First-principles data

Compound & Space group & System & Theory & Result & expt. \\
\hline
Ag3GaSiO5 & No. 15 & - & DFT (r2SCAN) & magnetization M 0.0 μB/atom & - \\
Ta2RuAu & No. 123 & - & DFT (r2SCAN) & crystal density 16.39 g cm⁻³; decomposition energy ΔE_d (compound minus competing phases) 76 meV atom⁻¹; energy of cohesion 6.62 eV per atom; density of states at the Fermi energy 0.65 per eV per atom & - \\
MgMn3Ni4 & P4/mmm & - & DFT (r2SCAN) & bulk elastic modulus 136 GPa & - \\
SbAs & C2/m & - & r2SCAN+rVV10 & atomic volume 27 A^3/atom & SbAs (R-3m): volume 25.35 Å³/atom (diffraction) \\
Au7Sn2C & P-31m & - & DFT (r2SCAN) & formation energy per atom 0.5 eV per atom & - \\
(110) Mg2Pd2H surface & No. 64 & - & DFT (PBEsol) & E_surf 1.2 J/m² & - \\
BaTiO & P4/nmm & - & DFT (r2SCAN) & crystal density 4.44 g cm⁻³; decomposition energy ΔE_d (compound minus competing phases) 143 meV atom⁻¹; energy of cohesion 5.00 eV per atom; density of states at the Fermi energy 0.36 per eV per atom & - \\
Mn3WO6 & No. 205 & - & r2SCAN+U & shear modulus 47 GPa; Young's modulus of elasticity 124 GPa & - \\
Fr2NaInCl6 & No. 225 & - & HSEsol & formation energy per atom -1.8 eV per atom & - \\
Pd2SeS & No. 26 & spin polarisation off & r2SCAN+rVV10 & formation energy per atom -0.4 eV per atom & - \\
LaCrS3 & No. 62 & - & DFT (r2SCAN) & degree of spin polarisation of a current flowing in the best direction 0.00 %; maximum altermagnetic splitting ΔE_max 0.00 eV; average altermagnetic spin splitting 0.000 eV; energy gain of the most stable altermagnetic configuration over the lowest non-altermagnetic one 0.0 meV per magnetic atom & - \\
Au2RuMoO6 & No. 143 & - & r2SCAN+U & crystal density 8.53 g cm⁻³; decomposition energy ΔE_d (compound minus competing phases) 79 meV atom⁻¹; density of states at the Fermi energy 0.17 per eV per atom & - \\
NaBiO2 & No. 43 & - & r2SCAN+rVV10 & formation energy per atom -1.5 eV per atom & - \\
Ga2TiS5 & No. 62 & - & r2SCAN+rVV10 & calculated band gap 1.1 eV & - \\
HgTa2O6 & No. 60 & - & DFT (r2SCAN) & atomic volume 13 A^3/atom & - \\
BeSi(AsO4)2 & No. 81 & - & derived from diffusion Monte Carlo on cohesion (with LDA's fixed nodes) and from the RPA on formation and cohesion (on r2SCAN's orbitals) & RPA underestimation of the cohesive energy 0.29 eV per atom & - \\
Cs2PbO3 & No. 63 & - & r2SCAN+rVV10 & bulk elastic modulus 46 GPa & - \\
BaPt5In2 & I4/mmm & - & DFT (r2SCAN) & formation energy per atom -0.4 eV per atom & - \\
CoRhBi3 & No. 65 & double counting: fixed, kelvin: 600 & PBEsol+DMFT at 600 K with a fixed double counting & magnetic-ion contribution to the states at the poorer edge of the DMFT gap (0 if there is no gap or a wide band sets it) 0.00 % & - \\
CdIn2GeAs4 & No. 121 & - & r2SCAN+rVV10 & crystal density 5.59 g cm⁻³; decomposition energy ΔE_d (compound minus competing phases) 6 meV atom⁻¹; energy of cohesion 3.11 eV per atom & - \\
CoGe & P21/c & (001) surface & DFT (r2SCAN) & work function φ 4.5 eV & - \\
NiSb2S4 & No. 166 & - & r2SCAN+rVV10 & atomic volume 21 A^3/atom & - \\
MgSb2O6 (magnesium antimonate) & No. 136 & - & hybrid DFT (HSE06) & calculated band gap 3.2 eV & optical gap 4.05 eV (the middle of three measurements from 3.86 to 4.3 eV, at an unstated temperature) \\
Ge2TaO6 & No. 7 & - & DFT (r2SCAN) & decomposition energy ΔE_d (compound minus competing phases) 44 meV atom⁻¹ & - \\